ScOI (space group C2/m, no. 12), (100) plane strained biaxially by -1% by HSE06+D3 → distance from iodine to the furthest atom in its first coordination sphere 4.383 Å, out-of-plane strain normal to (100) 0.533 %
Nb2Si2CGe3 (space group Cmm2, no. 35) by PET-MAD-S 1.6 (machine-learned potential) (remark: without LO-TO splitting) → highest-frequency Γ mode without LO–TO splitting 739 1/cm
Ba4Bi2S (space group I4/mmm, no. 139) by PBEsol → V/N 43.1 A^3/atom
PdO2F (space group C2221), -3% biaxial strain in the (010) plane by PBEsol → density of states within about 0.2 eV of the Fermi energy 0.474 states/eV per atom, E_strained − E_unstrained 10.21 meV/atom, average in-plane stress (σxx + σyy)/2 (tensile > 0) -5.070 GPa
BaCu2Se2 (space group Pnma, no. 62), (001) plane strained biaxially by +2.4% by r2SCAN → distance from copper to the furthest atom in its first coordination sphere 2.836 Å, out-of-plane strain normal to (001) -1.704 %
Hf2N2Se (space group P6_3/mmc, no. 194), (0001) plane strained biaxially by +1.6% by HSE06 → calculated bandgap 1.46 eV
Mg3CuO4 (space group R-3m, no. 166) by r2SCAN → magnetization M 0.12 Bohr magnetons per atom
GdHgGa (space group P6_3/mmc, no. 194), +1% [1-100] uniaxial strain by PBEsol → calculated bandgap 0.00 eV
BaSrRh2O6 (space group P3m1, no. 156), (0001) plane strained biaxially by +2.4% by PBEsol → V/N 14.4 A^3/atom
Tl6WO12 (space group R-3) by r2SCAN0 → calculated bandgap 2.38 eV
Nb4P5 (space group I4/m, no. 87), (001) plane strained biaxially by -0.5% by r2SCAN → a 7.827 Å, unit cell dimension c 4.989 Å, mass density 5.721 g cm⁻³, average nearest-neighbor distance 2.485 Å, shortest Nb–neighbor distance in the first coordination shell 2.478 Å, distance from niobium to the furthest atom in its first coordination sphere 2.594 Å
C38H40Cl6N6O2S2 (space group P-1, no. 2), 1 GPa by LDA (remark: doubtful: the cell isn't fully relaxed) → hole effective mass (harmonic mean over directions) 0.712 m0
GeBiSbSe4 (space group Pm, no. 6), Pm ordering, 56% unlike pairs by rev-vdW-DF2 → energy difference ΔE with respect to the Pm arrangement having 67% dissimilar-atom pairs -1.049 meV/atom
TaF3Br (space group C2/m) by HSE06+D3(BJ) → lowest ω_opt(Γ) (< 0 if imaginary) 40.50 1/cm
CuGaTe2 (space group Pm, no. 6), (001) plane strained biaxially by +0.8% by r2SCAN+D3(BJ) → E_strained − E_unstrained 0.735 meV/atom, average in-plane stress (σxx + σyy)/2 (tensile > 0) 0.561 GPa
Ti2TaMoGeSi (space group Pm, no. 6), +1.2% [001]/[010] shear strain by PBEsol → calculated bandgap 0.00 eV
TaMoNi12Ga2 (space group I4/mmm, no. 139) by PBEsol → density of states within about 0.4 eV of the Fermi energy 0.581 states/eV per atom
TaPd2In (space group P4/mmm, no. 123) by PBEsol (remark: doubtful: the cell is unstable against strain in DFT) → C11 144.6 GPa, C12 173.0 GPa, C13 141.2 GPa, C33 180.4 GPa, C44 46.55 GPa
Hf3Zr2C4N (space group R3m, no. 160) by r2SCAN → density of states within about 0.2 eV of the Fermi energy 0.146 states/eV per atom
KYHfTiO6 (space group F-43m, no. 216), 4 GPa by r2SCAN → calculated bandgap 2.80 eV
MnGa4 (space group Im-3m, no. 229), (110) plane strained biaxially by +2% by SevenNet-0 (machine-learned potential) (remark: not the ground state) → V/N 17.9 A^3/atom
Ni5InAs (space group P4/mmm, no. 123) by rMS-RPBEl → density of states within about 0.2 eV of the Fermi energy 0.225 states/eV per atom
TaFe4Au (space group F-43m, no. 216) by TM → V/N 12.7 A^3/atom
Sn6H16O4P2 (space group P-1, no. 2), (100) plane strained biaxially by +0.75% by TM → calculated bandgap 2.72 eV
CuInTe2 (space group Pm, no. 6) by TASK → hole effective mass (harmonic mean over directions) 0.314 m0; vs experiment: CuInTe2 (chalcopyrite, I-42d): hole mass 0.158 m_e (split-off, optical)
CsNaBr2 (space group P4/nmm), -0.75% biaxial strain in the (001) plane by HSE06 → out-of-plane strain normal to (001) 0.289 %
SrCu2GeSb2 (space group P-3m1) by r2SCAN → a 4.525 Å, unit cell dimension c 7.680 Å, mass density 6.474 g cm⁻³, average nearest-neighbor distance 2.819 Å, shortest Sr–neighbor distance in the first coordination shell 3.341 Å, distance from strontium to the furthest atom in its first coordination sphere 3.840 Å
CuMnO2 (space group P-1, no. 2) by SevenNet-0 (machine-learned potential) → V/N 12.2 A^3/atom; vs experiment: CuMnO2 (C2/m): volume 11.38 Å³/atom (diffraction)
LuHgPb (space group P63/mmc) by r2SCAN → density of states within about 0.2 eV of the Fermi energy 0.299 states/eV per atom
AgAuS (space group P1, no. 1), P1 ordering, 62% unlike pairs by rev-vdW-DF2 → hole effective mass (harmonic mean over directions) 0.378 m0
TiVIr6 (space group P-6m2, no. 187), 20 GPa by HSE06 → density of states within about 0.2 eV of the Fermi energy 0.315 states/eV per atom
MgZn7O8 (space group Cm, no. 8), (100) plane strained biaxially by -1.6% by PET-OMAD-S+D3(BJ) (machine-learned potential) → V/N 11.5 A^3/atom